formula & symmetry & method & result & measured \\
\hline
Na3Ca2NpS6 & C2/m & r²SCAN & effective mass m$_{n}$* for electrons 15° away from [101] 3.2 m_e; electron effective mass along the b axis 3.3 m_e; effective mass m$_{n}$* for electrons 15° away from [10$\bar{1}$] 5.4 m_e & - \\
Mg$_{3}$Al$_{2}$N$_{4}$ & No. 15 & r²SCAN & electron effective mass along the b axis 0.29 m_e; electron effective mass m$_{e}$* at 14° from the (001) normal 0.30 m_e; effective mass m$_{n}$* for electrons 14° away from the a axis 0.31 m_e & - \\
RaMg$_{2}$S$_{3}$ & No. 71 & r²SCAN & electron effective mass along a 0.34 m_e; conduction-band effective mass along c 0.52 m_e; electron effective mass along the b axis 0.60 m_e & - \\
Bi2Se3 & P-3m1 & r2SCAN+rVV10 & electron mass m* in the basal (ab) plane 0.13 m_e; conduction-band effective mass along c 1.1 m_e & Bi2Se3 (R-3m): electron mass = 0.13 m_e (single crystal, in the basal plane, ARPES); Bi2Se3 (rhombohedral, R-3m): electron mass = 0.3 m_e (along c, parabolic fit to earlier experimental kz dispersion) \\
C$_{3}$H$_{7}$NO$_{2}$ & No. 19 & r2SCAN+rVV10 & electron effective mass along the b axis 4.0 m_e; electron effective mass along a 4.9 m_e; conduction-band effective mass along c 5.4 m_e & - \\
K2GaAlF6 & R-3 & r²SCAN & electron mass m* in the basal (ab) plane 1.1 m_e; conduction-band effective mass along c 3.7 m_e & - \\
Li$_{2}$CuIBr$_{2}$ & No. 36 & r2SCAN+rVV10 & conduction-band effective mass along c 0.32 m_e; electron effective mass along the b axis 0.35 m_e; electron effective mass along a 0.35 m_e & - \\
NdAsO$_{4}$ & No. 14 & r²SCAN & electron effective mass at 18° from the normal to the bc plane 0.47 m_e; electron effective mass along the b axis 0.50 m_e; conduction-band effective mass at 18° from the c axis 0.52 m_e & - \\
BaLa$_{3}$Cr$_{3}$TiO$_{12}$ & No. 47 & r2SCAN+U & electron effective mass along a 1.3 m_e & - \\
Rb$_{2}$NaBO$_{3}$ & No. 5 & r²SCAN & electron effective mass along the b axis 0.48 m_e; electron effective mass at 19° from the normal to the bc plane 0.49 m_e; conduction-band effective mass at 19° from the c axis 0.52 m_e & - \\
NaCaHCl2 & P4/nmm & r²SCAN & electron mass m* in the basal (ab) plane 0.63 m_e & - \\
SrCeMoN$_{4}$ & No. 11 & r²SCAN & electron effective mass along the b axis 13 m_e; effective mass m$_{n}$* for electrons 14° away from the a axis 19 m_e & - \\
KLiUTe$_{3}$ & No. 63 & r2SCAN+rVV10 & conduction-band effective mass along c 3.6 m_e; electron effective mass along a 7.7 m_e; electron effective mass along the b axis 11 m_e & - \\
K$_{2}$Y$_{4}$Cu$_{4}$S$_{9}$ & No. 12 & r²SCAN & electron effective mass along the b axis 0.32 m_e; electron effective mass along a 1.0 m_e & - \\
CaAu2F8 & P4/mcc & r²SCAN & electron mass m* in the basal (ab) plane 3.8 m_e; conduction-band effective mass along c 1.3 m_e & - \\
LiCdPdF$_{6}$ & No. 102 & r²SCAN & electron mass m* in the basal (ab) plane 1.9 m_e; conduction-band effective mass along c 19 m_e & - \\
Zr$_{15}$VO$_{32}$ & No. 1 & r2SCAN+U & electron effective mass along a 13 m_e & - \\
ScWN$_{3}$ & No. 161 & r²SCAN & electron mass m* in the basal (ab) plane 0.59 m_e; conduction-band effective mass along c 0.93 m_e & - \\
PbHg$_{2}$S$_{2}$I$_{2}$ & No. 127 & r2SCAN+rVV10 & electron mass m* in the basal (ab) plane 0.28 m_e; conduction-band effective mass along c 0.43 m_e & - \\
C$_{12}$H$_{11}$ClN$_{4}$O$_{4}$ & No. 2 & r2SCAN+rVV10 & effective mass m$_{n}$* for electrons 16° away from [110] 2.0 m_e; effective mass m$_{n}$* for electrons 15° away from [1$\bar{1}$0] 9.2 m_e & - \\
VCrGa & I4mm & r²SCAN & electron mass m* in the basal (ab) plane 3.3 m_e; conduction-band effective mass along c 7.8 m_e & - \\
TlSrSeI & No. 160 & r2SCAN+rVV10 & electron mass m* in the basal (ab) plane 1.4 m_e; conduction-band effective mass along c 3.1 m_e & - \\
C$_{10}$H$_{17}$N$_{3}$O$_{5}$ & No. 2 & r2SCAN+rVV10 & conduction-band effective mass at 7° to the b direction 4.5 m_e; electron effective mass at 10° from the normal to the bc plane 16 m_e; conduction-band effective mass at 20° from the c axis 32 m_e & - \\
Rb$_{3}$K$_{3}$CoF$_{8}$ & No. 166 & r2SCAN+U & electron mass m* in the basal (ab) plane 0.61 m_e; conduction-band effective mass along c 0.68 m_e & - \\